Task: estimate the HSE06 result for AgAl3As2Te2 in P-4m2.
Answer: theoretical lowest direct bandgap 1.67 eV, density 4.63 g/cc and decomposition energy ΔE<sub>d</sub> (compound minus competing phases) 33 meV atom⁻¹

Task: estimate the HSE06 result for NaZn<sub>4</sub>P<sub>3</sub> in R-3m.
Answer: theoretical lowest direct bandgap 1.52 eV, density 4.16 g/cc and decomposition energy ΔE<sub>d</sub> (compound minus competing phases) -16 meV atom⁻¹

Q: What does HSE06 give for Tl<sub>2</sub>TcCl<sub>6</sub> in Fm-3m?
A: The theoretical lowest direct bandgap is 3.21 eV.

Q: What does HSE06 give for LaAgZnAs<sub>2</sub> in P3m1?
A: The theoretical lowest direct bandgap is 0.82 eV, the density is 6.70 g/cc and the decomposition energy ΔE<sub>d</sub> (compound minus competing phases) is 4 meV atom⁻¹.

Task: estimate the HSE06 result for Ba<sub>3</sub>AlSb<sub>3</sub> in Cmce.
Answer: theoretical lowest direct bandgap 0.98 eV

Task: estimate the HSE06 result for LiMg<sub>2</sub>GaSe<sub>4</sub> in Pmn2<sub>1</sub>.
Answer: theoretical lowest direct bandgap 3.49 eV

Task: estimate the r2SCAN result for Mg<sub>2</sub>GeSiAs<sub>4</sub> in I-4.
Answer: theoretical lowest direct bandgap 1.62 eV

As measured, LaNbO4 (C2/c) has an optical gap of 4.35 eV (from a fit that allows for excitons, at an unstated temperature, by diffuse reflectance, on a powder), a band gap of 4.35 eV (monoclinic fergusonite, powder, UV-vis diffuse reflectance) and a density of 5.906 g/cm³ (monoclinic, powder, X-ray density, XRD unit cell).
Q: What does r2SCANh give for fergusonite LaNbO4 in C2/c?
A: The theoretical lowest direct bandgap is 5.28 eV, the theoretical band gap in the presence of spin-orbit coupling is 5.19 eV, the density is 5.89 g/cc and the decomposition energy ΔE<sub>d</sub> (compound minus competing phases) is -86 meV atom⁻¹.

Q: What does HSE06 give for kesterite Cu<sub>2</sub>BeSnS<sub>4</sub>?
A: The theoretical lowest direct bandgap is 1.77 eV.

In experiments on Sr2CuGaO3S (P4/nmm), the band gap is 2.43 eV (powder, diffuse reflectance).
Q: What does HSE06 give for Sr<sub>2</sub>CuGaO<sub>3</sub>S in P4/nmm?
A: The theoretical lowest direct bandgap is 2.18 eV.

Q: What does HSE06 give for PaVO5 in Pbcm?
A: The theoretical lowest direct bandgap is 3.15 eV.

Experimentally, LaWN3 (R3c) has a smallest direct gap of 2.2 eV (powder).
Task: estimate the HSE06+D3 result for rhombohedral LaWN<sub>3</sub>.
Answer: theoretical lowest direct bandgap 2.17 eV, density 9.74 g/cc and decomposition energy ΔE<sub>d</sub> (compound minus competing phases) -97 meV atom⁻¹